Simulation summary

A15 Ti3Ir, (321) slab; r²SCAN+rVV10; surface energy: 2.41 J/m2
pyrophanite (MnTiO3) [R-3]; HSE06; calculated least direct gap: 3.48 eV
Ta4NiB [No. 125], (001) slab, nonmagnetic calculation; r²SCAN; surface energy: 2.86 J/m2
HfBi4 [No. 124]; r²SCAN+rVV10; bulk modulus: 33 GPa
Cd2ZnTe2Se [No. 36]; r²SCAN; density: 5.65 g/cm³; energy above competing phases: 32 meV/atom; cohesive energy: 2.41 eV/atom
YAgSi [P-62m]; r²SCAN; shear modulus: 59 GPa; Young's modulus: 147 GPa
chalcopyrite ZnSnP2 [No. 122]; G0W0@r²SCAN (with r²SCAN's spin-orbit coupling added); calculated least direct gap by G0W0 with spin-orbit coupling: 1.64 eV; calculated excess of the least direct gap over the band gap by G0W0 with spin-orbit coupling: 0.00 eV
MnP-type RuP, (011) slab; RPBE; adsorption energy of O by RPBE: 0.44 eV; adsorption energy of CO by RPBE: -1.16 eV; adsorption energy of O less that of CO by RPBE: 1.60 eV
Cu2HgSnTeSe3 [Cm]; r²SCANh; net moment: 0.00 μB/atom
Na2Ni(C3H2O3N3)4·6H2O [No. 2]; r²SCAN+rVV10; shear modulus: 11 GPa; Young's modulus: 28 GPa
Ba7CaCr8F40 [No. 1]; r²SCAN+U; volume: 13.9 Å³/atom
CdZn4Te4Se [Imm2], Rh on Cd's site; the study of a defect in HSE06 (with r²SCAN+rVV10's lattice and size correction); defect's acceptor level by HSE06, above the valence-band top: 1.20 eV; defect's deepest level by HSE06, from the nearer band edge: 0.84 eV
SrAlGe [No. 187]; r²SCAN+rVV10; energy of formation: -0.57 eV/atom
Ca2RhZn [No. 11]; r²SCAN; volume: 23.9 Å³/atom
MgAl2GeN4 [I-42m]; r²SCAN+rVV10; volume: 11.0 Å³/atom
Zr3Si [No. 86]; PBEsol; energy of formation: -0.61 eV/atom; vs experimental value: formation enthalpy = -52 kcal/mol (single crystal, 298.15 K)
BaBiHf7O16 [No. 1]; r²SCAN0; volume: 12.8 Å³/atom
Cd4Te2SeS [No. 121]; a fit to the RPA's screening (on r²SCAN's bands); inverse range of the screening: 1.16 Å⁻¹
ZnNiAl4O8 [No. 216]; r²SCAN+U; bulk modulus: 212 GPa
B2 ScCo; r²SCAN (on a learned potential's structures, which DFT didn't relax again where its forces were small, with any size correction from that potential's own relaxations); migration barrier for interstitial H in all three directions: 0.791 eV
Ba3MgTa2O9 [No. 194]; a hybrid's calculation of manganese's light (HSE06 ΔSCF on r²SCAN+U's structure, scaled to measurement); energy of Mn²⁺'s emission: 1.696 eV
Mn3GaC [No. 221]; r²SCAN+rVV10; volume: 12.4 Å³/atom; vs experimental value: volume = 11.83 Å³/atom (diffraction)
Al2SeO6 [No. 58]; HSE06; calculated least direct gap: 4.86 eV; calculated band gap with spin-orbit coupling: 4.86 eV
MnSc7V8O32 [No. 1]; r²SCAN; volume: 10.4 Å³/atom
MgIn3 [No. 221]; r²SCAN; surface energy of the lowest termination of the easiest face: 0.35 J/m²; work function of the lowest termination of the easiest face: 3.88 eV
α-Ga2O3 [R-3c]; r²SCAN; volume: 9.6 Å³/atom; vs experimental value: Ga2O3 (C2/m): volume = 10.44 Å³/atom (273 K, diffraction)
Ti3Ta2B6 [No. 65]; r²SCAN; bulk modulus: 260 GPa
Ti2SnO6 [No. 136]; HSE06; calculated band gap: 3.27 eV
La2ZnO4 [Pnma]; derived from HSE06, and from the study of doping limits (r²SCAN, against HSE06's band edges); span between the two doping limits: 2.36 eV
Sr3Fe3TaSi2O14 [No. 150]; PBE0; volume: 13.4 Å³/atom
ZnWO4 [No. 13]; r²SCAN; density: 7.91 g/cm³; energy above competing phases: -54 meV/atom; cohesive energy: 5.61 eV/atom; vs experimental value: density = 7.8 g/cm³ (experimental density)
Ag4Al7 [C2/m]; r²SCAN; volume: 16.3 Å³/atom